Task: estimate the RPBE result for Fe<sub>6</sub>BP(10-1) [C2, monoclinic] (remark: on (10−1), next to Fe).
Answer: RPBE energy barrier for dissociative chemisorption of N<sub>2</sub>(g) 1.15 eV, activation barrier E<sub>a</sub> for N<sub>2</sub>(ads) dissociation calculated with the RPBE functional 1.51 eV, RPBE energy of the N<sub>2</sub> dissociation transition state relative to the gas-phase molecule and clean surface 1.153 eV and RPBE dissociative adsorption energy of N<sub>2</sub> (adjacent fragments) -0.80 eV

In experiments on Ca3Al2O6 (Pm-3m), the volume is 13.43 Å³/atom (diffraction).
Q: What does r2SCAN give for C3A (Ca<sub>3</sub>Al<sub>2</sub>O<sub>6</sub>) [R-3m, rhombohedral]?
A: The volume is 13.7 Å³ per atom.

Q: What does HSE06 give for Pb<sub>2</sub>Lu<sub>2</sub>O<sub>7</sub> [Fd-3m, cubic]?
A: The calculated smallest direct band-gap energy E<sub>g</sub>,dir is 2.22 eV and the bandgap calculated with spin–orbit coupling (SOC) is 2.17 eV.

Q: What does HSE06 give for potassium pyrotellurite (K<sub>2</sub>Te<sub>2</sub>O<sub>5</sub>) [P2<sub>1</sub>/c, monoclinic]?
A: The calculated band gap is 4.64 eV.

Q: What does a learned potential, on slabs that it relaxed and DFT didn't give for ZnMnCr<sub>4</sub>S<sub>8</sub> [F-43m, cubic]?
A: The area-weighted surface energy of the Wulff shape (MLIP-relaxed slabs, no DFT relaxation) is 1.06 J/m^2, the surface area share of the dominant form in the equilibrium morphology (slabs relaxed by ML potential, not DFT) is 59 %, the equilibrium morphology flatness from MLFF-optimised slabs without DFT re-optimisation is 1, the equilibrium crystal shape (ECS) elongation from MLFF-relaxed slabs without DFT relaxation is 1 and the ECS sphericity from MLFF-relaxed slabs without DFT relaxation is 0.96.

Task: estimate the r2SCAN result for the (20-1) surface of La2IrGe2 [C2/m].
Answer: workfunction 2.84 eV

Q: What does r2SCAN give for Ni<sub>15</sub>ZnSi<sub>24</sub>(0001) [P3m1, trigonal] (no spin)?
A: The surface energy γ is 1.57 J/m^2.

Q: What does r2SCAN+rVV10 give for the (011) surface of lead monosulfide (PbS) [Pnma, orthorhombic]?
A: The surface energy γ is 0.28 J/m^2.

Q: What does r2SCAN give for Sc<sub>16</sub>AgAl<sub>47</sub>(213) [I4/mmm, tetragonal]?
A: The surface energy γ is 1.57 J/m^2.

Q: What does r2SCAN give for VFe<sub>3</sub>Al<sub>2</sub> [P-3m1, trigonal]?
A: The formation energy per atom is -0.20 eV per atom.

Task: estimate the BEEF-vdW, on RPBE's structures result for Ca<sub>2</sub>Rh<sub>3</sub>Ge<sub>5</sub>(101) [Ibam, orthorhombic] (slab: large).
Answer: H adsorption energy (BEEF-vdW) -0.19 eV, S adsorption energy (BEEF-vdW) -1.314 eV and BEEF-vdW adsorption energy difference (H minus S) 1.12 eV

Task: estimate the r2SCAN result for ThTaC<sub>2</sub>(10-14) [R-3m, rhombohedral].
Answer: surface energy γ 1.18 J/m^2

Task: estimate the r2SCAN result for Fe<sub>3</sub>GaSi<sub>2</sub>(10-10) [P6/mmm, hexagonal].
Answer: H adsorption energy (r2SCAN) -0.35 eV, S adsorption energy (r2SCAN) -1.65 eV and difference in adsorption energies (H minus S) at the r²SCAN level 1.30 eV

Task: estimate the r2SCAN result for Tl<sub>2</sub>Cu<sub>2</sub>Zr<sub>3</sub>S<sub>8</sub> [C2/m, monoclinic].
Answer: formation energy per atom -1.31 eV per atom

Task: estimate the r2SCAN result for hafnium diarsenide (HfAs<sub>2</sub>) [P4/nmm, tetragonal].
Answer: shear modulus 56 GPa and E 145 GPa

Q: What does r2SCAN give for Mn6Co5Al [Cmmm]?
A: The shear modulus is 105 GPa and the E is 217 GPa.